Simulation summary

Ba2TiSnO6 in Fm-3m, at 1.5 GPa; DFT-HSE06; theoretical smallest direct gap: 4.700 eV
monoclinic Ba₂BrCIN₂ in Cm, pressure: 3 GPa; DFT-HSE06; theoretical smallest direct gap: 5.066 eV
chalcopyrite copper gallium telluride; r2SCAN0; theoretical smallest direct gap: 2.317 eV [expt.: band gap 1.23 eV (chalcopyrite)]
orthorhombic CdS₃Zn₂ in Cmc2₁; DFT-HSE06; theoretical smallest direct gap: 2.832 eV
tetragonal GaNbO₄ (gallium niobate) in I4̄; DFT-HSE06; theoretical smallest direct gap: 6.553 eV
ThTlInF6 in P-6, +1.5% biaxial strain in the (0001) plane; DFT-HSE06; theoretical smallest direct gap: 3.480 eV; energy relative to the unstrained cell: 2.142 meV/atom; mean in-plane stress, positive in tension: 1.224 GPa
tetragonal AlB₄N₅ in I4̄, +1.5% biaxial strain parallel to (001); DSH; theoretical smallest direct gap: 6.988 eV
beta-yttrium pyrosilicate; sX-LDA; theoretical smallest direct gap: 6.217 eV
NbOCl2Br in C2/m; DD-r2SCANH; theoretical smallest direct gap: 3.936 eV
K4ZnSb2 in R-3m, +1% biaxial strain in the (10-10) plane; DFT-r2SCAN; theoretical smallest direct gap: 1.286 eV
tetragonal perovskite strontium hafnate, +1.5% biaxial strain parallel to (110); optB88-vdW; theoretical smallest direct gap: 4.041 eV [expt.: SrHfO3 (Pnma): band gap 6.1 eV (film, spectroscopic ellipsometry)]
orthorhombic GaInTe₃ in Cmc2₁, [100] axis strained by +4.5%, remaining dimensions unchanged; Hartree-Fock; theoretical smallest direct gap: 6.227 eV
SnZnS2 in R3m; DFT-HSE06; theoretical smallest direct gap: 1.818 eV
Mg6HgSe3Te4 in R3m; r2SCAN-L; theoretical smallest direct gap: 1.157 eV
wurtzite CdS in P63mc, at 1.5 GPa; DFT-HSE06; theoretical smallest direct gap: 2.045 eV [expt.: CdS (P63mc) at ambient pressure: band gap 2.42 eV (bulk)]
tetragonal Bi₂OS₂ in P4/nmm, +2% biaxial strain parallel to (001); r2SCAN+D3(BJ); theoretical smallest direct gap: 1.121 eV [expt.: Bi2OS2 (P4/nmm): optical gap 0.99 eV (from a Tauc plot that assumes a direct transition, at an unstated temperature, by diffuse reflectance, on a powder)]